DFT (r2SCAN) gives Ti$_3$Al$_3$C$_5$ (P6$_3$/mmc) (biaxial ε$_∥$ = -1%, (0001) plane) a volume of 10.5 Å³ per atom.
r²SCAN+rVV10 predicts that Hf$_2$Zr$_3$TiN$_6$ (P3m1) (biaxial ε$_∥$ = -3.6%, (0001) plane) has a density of states within about 0.4 eV of the Fermi level of 0.307 states/eV per atom.
HSE06@PBE gives Cs$_2$PbO$_3$ (Cmc2$_1$) (pressurized to 4 GPa) a calculated smallest direct gap of 3.252 eV.
DFT (PBEsol) gives Ta$_3$Nb$_3$CN$_2$ (P3m1) (biaxial ε$_∥$ = -0.75%, (0001) plane) a calculated band gap of 0.00 eV.
DFT (PBEsol) predicts that Ba$_3$ZrTi$_2$Se$_9$ (P4mm) (biaxial ε$_∥$ = +1.2%, (100) plane) has a lattice constant c of 15.41 Å, a density of 5.517 g/cm³, a mean distance to the nearest neighbour of 2.679 Å, a shortest distance from Zr to its first shell of neighbours of 2.520 Å, a longest distance from Zr to its first shell of neighbours of 2.838 Å and a strain normal to the (100) plane of -1.505 %.
PET-OMat-S+D3(BJ) (machine-learned potential) predicts that ZnGeN$_2$ (P3m1) (+2.25% (0001) biaxial strain, out-of-plane dimension fixed) (remark: without LO-TO splitting) has a top optical phonon of 725 cm⁻¹. Experimentally, unstrained ZnGeN2 (Pna21) has a highest zone-centre phonon of 785.9 cm⁻¹ (single crystal, polarized micro-Raman).
DFT (PBE) predicts that WMoSTe$_3$ (P3m1) (biaxial ε$_∥$ = +2.4%, (0001) plane) has a calculated band gap of 0.00 eV.
rev-vdW-DF2 predicts that PbSe (Cmcm) (+1.2% uniaxial strain along [100]) (remark: without LO-TO splitting) has a top optical phonon of 136 cm⁻¹.
PET-MAD-S 1.6 (machine-learned potential) predicts that CdHg2SeTe2 (P3m1) has an elastic constant C44 of 7.14 GPa, a Poisson's ratio (Hill average) of 0.380, a longitudinal speed of sound in a polycrystal of 2.784 km/s, a transverse speed of sound in a polycrystal of 1.224 km/s and an elastic Debye temperature of 127.7 K.
DFT (PBEsol) predicts that La$_2$RuGaO$_6$ (I4/m) has a density of states within about 0.2 eV of the Fermi level of 0.464 states/eV per atom, a spin polarisation near the Fermi level of -92.56 % and a largest spin moment on one atom of 0.720 μB.
r²SCAN+rVV10 predicts that TaW$_2$MoTe$_8$ (Pmm2) has a volume of 26.1 Å³ per atom.
DFT (PBEsol) gives HfVO$_4$ (P$\bar{4}$m2) an energy of formation of -2.83 eV per atom.
DFT-LDA predicts that ZrPd4AuZn2 (R-3m) has a density of states within about 0.2 eV of the Fermi level of 0.553 states/eV per atom.
DFT (PBEsol) gives ZrNbTi$_2$Si$_4$ (Pmmm) a density of states within about 0.2 eV of the Fermi level of 0.569 states/eV per atom.
rev-vdW-DF2 predicts that NiSe (P4/nmm) has a lattice constant a of 3.606 Å, a lattice constant c of 5.302 Å, a density of 6.633 g/cm³, a mean distance to the nearest neighbour of 2.363 Å and a shortest distance from Ni to another atom of 2.363 Å. As measured, NiSe (mäkinenite, R3m) has a density of 7.23 g/cm³.
PET-OMat-S (machine-learned potential) gives γ-Nb$_4$N$_3$ (biaxial ε$_∥$ = +1.5%, (110) plane) an energy relative to the unstrained cell of 7.602 meV/atom and a mean in-plane stress, positive in tension of 6.345 GPa.
HSE06@PBE predicts that CaH$_{12}$O$_6$Br$_2$ (P321) has a calculated band gap of 5.48 eV.
rigid-ion Morse (force field) predicts that cubic BaTiO3 (Pm-3m) has a bulk modulus of 163 GPa. In the lab, it shows a bulk modulus of 200 GPa (cubic perovskite).
PBE+U predicts that Eu3Cu3Bi4 (I-43d) has a volume of 26.8 Å³ per atom.
DFT (PBEsol) gives ilmenite-type MgTiO$_3$ (pressurized to 5 GPa) a volume of 9.9 Å³ per atom. Measurements on MgTiO3 (R-3) at ambient pressure find a volume of 10.26 Å³/atom (diffraction).
DFT (PBEsol) predicts that Ga$_2$Ge$_2$Te$_5$ (P$\bar{3}$m1) (in the Sc$_2$Ge$_2$Te$_5$ lattice) has a calculated band gap of 0.00 eV.
DFT (PBEsol) gives In$_4$GaAlP$_6$ (P3m1) (remark: without LO-TO splitting) a top optical phonon of 432 cm⁻¹.
WC predicts that alpha-Sr$_3$P$_2$O$_8$ ([11$\bar{2}$0] axis strained by +2%, remaining dimensions unchanged) has a mean electron mass of 0.43 electron masses.
DFT (PBE) gives Y$_2$TaNbO$_8$ (C222) (-1.2% [001] uniaxial strain) (remark: doubtful) a mean electron mass of 0.50 electron masses.